We ran DFT-r2SCAN on trigonal SbNO [P3_2] (remark: without LO-TO splitting) and found that its maximum zone-center phonon frequency (no LO-TO splitting) is 864 cm^-1.
We ran DFT-r2SCAN on CsAgPo [P4/nmm] (+3% biaxial strain in the (001) plane, other dimensions held) (remark: without LO-TO splitting) and found that its maximum zone-center phonon frequency (no LO-TO splitting) is 78 cm^-1.
When Cs2RbTlCl4 [I4/mmm] (-2% uniaxial strain along [001]) is calculated with DFT-PBEsol (remark: without LO-TO splitting), the maximum zone-center phonon frequency (no LO-TO splitting) is 156 cm^-1.
We ran PET-OMat-S (machine-learned potential) on hexagonal ordered Mg0.5Zn1.5Pt [P6/mmm] (remark: without LO-TO splitting) and found that its maximum zone-center phonon frequency (no LO-TO splitting) is 277 cm^-1.
When trigonal Ni2Ga2Si [P-3m1] is calculated with DFT-PBEsol (remark: without LO-TO splitting), the maximum zone-center phonon frequency (no LO-TO splitting) is 342 cm^-1.
We ran PET-OMat-S (machine-learned potential) on epsilon-Ti2N (uniaxial strain ∥ [110]: -0.75%) (remark: without LO-TO splitting) and found that its maximum zone-center phonon frequency (no LO-TO splitting) is 635 cm^-1.
We ran PET-OMAD-S (machine-learned potential) on Hf2CdC [R3m] (remark: without LO-TO splitting) and found that its maximum zone-center phonon frequency (no LO-TO splitting) is 611 cm^-1.
When monoclinic Gd2Si2O7 [C2/m] ((100) plane strained biaxially by -0.75%) is calculated with DFT-PBEsol (remark: without LO-TO splitting), the maximum zone-center phonon frequency (no LO-TO splitting) is 1037 cm^-1.
We ran r²SCAN+rVV10 on monoclinic OsTlOCl4 [C2/m] ((100) plane strained biaxially by +1%) (remark: without LO-TO splitting) and found that its maximum zone-center phonon frequency (no LO-TO splitting) is 714 cm^-1.
We ran DFT-HSE06 on Mn2CoZn [P4mm] (at 2.5 GPa) (remark: without LO-TO splitting) and found that its maximum zone-center phonon frequency (no LO-TO splitting) is 248 cm^-1.
When tetragonal Zr2Al [I4/mcm] is calculated with DFT-PBEsol (remark: without LO-TO splitting), the maximum zone-center phonon frequency (no LO-TO splitting) is 383 cm^-1.
We ran DFT-r2SCAN on zincblende BN (uniaxial [001] strain of +3.6%, laterally clamped) (remark: without LO-TO splitting) and found that its maximum zone-center phonon frequency (no LO-TO splitting) is 1005 cm^-1. In experiments on unstrained BN (zinc blende (cubic), F-43m), the highest zone-centre phonon is 1056 cm⁻¹ (Raman scattering).
We ran SevenNet-0 (machine-learned potential) on cubic ZrPdNiAl [F-43m] (remark: without LO-TO splitting) and found that its maximum zone-center phonon frequency (no LO-TO splitting) is 240 cm^-1.
When orthorhombic Hf2GeTiO8 [Cmmm] is calculated with DFT-PBEsol (remark: without LO-TO splitting), the maximum zone-center phonon frequency (no LO-TO splitting) is 799 cm^-1.
When trigonal ordered In0.75Al0.25As0.5Sb0.5 [P3m1] is calculated with DFT-r2SCAN (remark: without LO-TO splitting), the maximum zone-center phonon frequency (no LO-TO splitting) is 339 cm^-1.
We ran DFT-r2SCAN on tetragonal SiO2 [I-42d] (remark: without LO-TO splitting) and found that its maximum zone-center phonon frequency (no LO-TO splitting) is 1130 cm^-1. Experiment gives SiO2 (P42/mnm) a highest zone-centre phonon of 966.2 cm⁻¹ (Raman).
When trigonal Pb6S5Se [P-3m1] is calculated with DFT (LDA) (remark: without LO-TO splitting), the maximum zone-center phonon frequency (no LO-TO splitting) is 235 cm^-1.
We ran DFT-PBEsol on monoclinic ordered AlP0.625Sb0.375 [Pm] ((010) plane strained biaxially by +2.25%) (remark: without LO-TO splitting) and found that its maximum zone-center phonon frequency (no LO-TO splitting) is 422 cm^-1.
We ran MACE-MPA-0 (machine-learned potential) on rhombohedral Ga7P3As3Sb [R3m] (uniaxial strain ∥ [0001]: +1.2%) (remark: without LO-TO splitting) and found that its maximum zone-center phonon frequency (no LO-TO splitting) is 349 cm^-1.
We ran r²SCAN+D4 on RbMgTlF4 [I4mm] (+1.2% biaxial strain in the (001) plane) (remark: without LO-TO splitting) and found that its maximum zone-center phonon frequency (no LO-TO splitting) is 459 cm^-1.
When orthorhombic TaW5 [Cmmm] (uniaxial strain ∥ [001]: -3.6%) is calculated with SevenNet-l3i5 (machine-learned potential) (remark: without LO-TO splitting), the maximum zone-center phonon frequency (no LO-TO splitting) is 198 cm^-1.
When rhombohedral InSbGeS4 [R3m] is calculated with rVV10 (remark: without LO-TO splitting), the maximum zone-center phonon frequency (no LO-TO splitting) is 275 cm^-1.
When trigonal CaCoPtO6 [P312] (lattice fixed to that of CaIrPtO6) is calculated with DFT-PBEsol (remark: without LO-TO splitting), the maximum zone-center phonon frequency (no LO-TO splitting) is 620 cm^-1.
We ran DFT-r2SCAN on PtS [P42/mmc] (-2.4% biaxial strain in the (110) plane) (remark: without LO-TO splitting) and found that its maximum zone-center phonon frequency (no LO-TO splitting) is 493 cm^-1.